{"compound": "KBBF (Be2KBO3F2)", "space_group": "R32, #155", "method": "DFT-LDA", "calculated direct band gap [eV]": 5.694, "observed": "optical gap = 8.45 eV (UV absorption edge)"}
{"compound": "B4 magnesium oxide", "system": "+3% isotropic strain within the (11-20) plane", "method": "GW (G0W0@PBE)", "calculated direct band gap [eV]": 5.551, "observed": "unstrained MgO (Fm-3m): band gap = 7.8 eV"}
{"compound": "SnSi2O6", "space_group": "C2, #5", "system": "under biaxial strain of -2.25% in the (001) plane, other dimensions fixed", "method": "HSE06@PBE", "calculated direct band gap [eV]": 5.465}
{"compound": "TiHfSi2C4", "space_group": "P3m1, #156", "method": "DFT (PBE)", "calculated direct band gap [eV]": 1.067}